DFT results

AgBiOTe (P4/nmm) by SevenNet-l3i5 (machine-learned potential) => volume 22 Å³ per atom
Sc5AlN6 (C2/m), biaxial ε∥ = +1%, (001) plane by DFT-PBE => volume 11 Å³ per atom
Pb2MoO5 (C2/m) by PBE0@PBE => computed band gap 4.7 eV [observed: band gap = 4.25 eV (single crystal, optical absorption edge)]
Sr2ScNbO6 (Amm2) by DFT-PBEsol => lattice constant a 8.058 Å, lattice constant b 5.714 Å, lattice constant c 5.743 Å, density 5.138 g/cm³, mean distance to the nearest neighbour 2.090 Å
Fe3CoB4 (Imm2), [100] axis strained uniaxially by +1% by DFT-PBE => longest distance from B to its first shell of neighbours 1.809 Å, mean transverse strain -0.298 %
MgSnO2 (P-6m2), on the lattice of MgZnO2 by MACE-MPA-0 (machine-learned potential) => elastic constant C11 335.0 GPa, elastic constant C12 468.9 GPa, elastic constant C13 188.7 GPa, elastic constant C33 451.4 GPa, elastic constant C44 13.59 GPa
Re2MoO9 (P4/mmm), +1.2% biaxial strain in the (001) plane by DFT-PBE => computed band gap 0.0 eV
MoCoSi (F-43m) by DFT-PBEsol => volume 14 Å³ per atom
IrCo2 (I4/mcm) by MACE-MPA-0 (machine-learned potential) (remark: without LO-TO splitting) => highest zone-center phonon frequency 243 cm⁻¹
AuCuSn8 (C222), [010] axis strained uniaxially by -0.8% by vdW-DF-cx (remark: doubtful) => density of states within about 0.2 eV of the Fermi level 0.465 states/eV per atom
defect chalcopyrite cadmium selenogallate, under biaxial strain of -3% in the (001) plane, other dimensions fixed by DFT-PBEsol => hole mass (harmonic mean over directions) 0.242 m_e, energy relative to the unstrained cell 12.73 meV/atom, mean in-plane stress, positive in tension -2.697 GPa
ScAgC2 (P4/nmm), under 2 GPa by DFT-PBE => change in volume -1.609 %
CsLuMn2O6 (P-6m2), under 3 GPa by SCAN => net magnetic moment 0.6 μB per atom
InGa2Al5N8 (P-42m), -0.5% biaxial strain in the (001) plane by PET-OMat-S (machine-learned potential) => volume 11 Å³ per atom
Li2TaPO6 (R3) by PET-OMat-S (machine-learned potential) => elastic constant C44 160.1 GPa, Poisson's ratio (Hill average) 0.194, longitudinal speed of sound in a polycrystal 7.726 km/s, transverse speed of sound in a polycrystal 4.758 km/s, elastic Debye temperature 748.9 K
Sc2InN3 (I4/mmm) by PET-OMat-S (machine-learned potential) => lowest optical phonon at the zone centre (negative if imaginary) 130.8 cm⁻¹
GeSi2O6 (C222), biaxial ε∥ = -0.8%, (001) plane by rigid-ion Morse (force field) => energy relative to the unstrained cell 0.783 meV/atom, mean in-plane stress, positive in tension -1.052 GPa
bismuth(III) oxybromide, free-standing 2D crystal by rev-vdW-DF2 => ionization potential 7.5 eV
Hg2PCl (P3m1), on the lattice of Cd2PCl by DFT (LDA) => density of states within about 0.2 eV of the Fermi level 0.146 states/eV per atom
ε-gallium monotelluride by rev-vdW-DF2 => lattice constant a 4.109 Å, lattice constant c 16.78 Å, density 5.342 g/cm³, mean distance to the nearest neighbour 2.572 Å, shortest distance from Ga to another atom 2.450 Å [observed: GaTe (monoclinic, C2/m): density = 5.44 g/cm³]
MgIn2HfO6 (P-6m2) by DFT-PBE => formation energy -2.2 eV per atom
SrPbTi2O6 (P4/mmm) by DFT-PBEsol => volume 12 Å³ per atom
zirconium disulphide (Pca2_1), [100] axis strained uniaxially by -0.75% by rev-vdW-DF2 => hole mass (harmonic mean over directions) 0.408 m_e
boron nitride (P6_3/mmc), biaxial ε∥ = -1%, (0001) plane by HSE06@PBE => computed band gap 5.0 eV [observed: unstrained BN (hexagonal, P63/mmc): band gap = 5.8 eV (298 K)]
Si2O3H2 (R-3) by r²SCAN+D3(BJ) => volume 12 Å³ per atom [observed: volume = 12.80 Å³/atom (29 K, diffraction)]
PbCd2F6 (I4/mmm), under biaxial strain of +3% in the (001) plane, other dimensions fixed by DFT-PBE => computed smallest direct gap 3.073 eV
BiAs6 (C2/m) by DFT-PBEsol => density of states within about 0.2 eV of the Fermi level 0.458 states/eV per atom
51R-SiC (R3m), +1.5% uniaxial strain along [0001] by DFT-PBEsol => computed smallest direct gap 2.975 eV [observed: unstrained SiC (3C, F-43m): smallest direct gap = 6.0 eV (298 K)]
ordered Zn0.5Cd0.5Se (P3m1) by PBE+SOC => computed band gap 0.8 eV [observed: Zn0.5Cd0.5Se (alloy, F-43m): band gap = 2.1 eV (experimental value quoted from Adachi's 2009 compilation)]
Ta2NbCN2 (Pm) by DFT-PBEsol => volume 11 Å³ per atom
In3V2As3 (R32) by DFT-PBEsol => net magnetic moment 0.5 μB per atom
Ga4P2AsSb (Pmm2), -2% biaxial strain in the (100) plane by DFT-PBE => longest distance from P to its first shell of neighbours 2.419 Å, strain normal to the (100) plane 1.107 %